[r2SCAN meta-GGA] Ti4HgCdZn2B7 (P-3m1): volume = 11.7 Å³/atom
[r2SCAN meta-GGA] corundum-type Mg4Nb2O9: volume = 10.8 Å³/atom [lab value: volume = 10.79 Å³/atom (diffraction)]
[r2SCAN meta-GGA] CuNbO3 (R-3): volume = 11.4 Å³/atom [lab value: CuNbO3 (C2/m): volume = 13.54 Å³/atom (diffraction)]
[r2SCAN meta-GGA] Sr2PtAuC8 (P-6m2): volume = 15.3 Å³/atom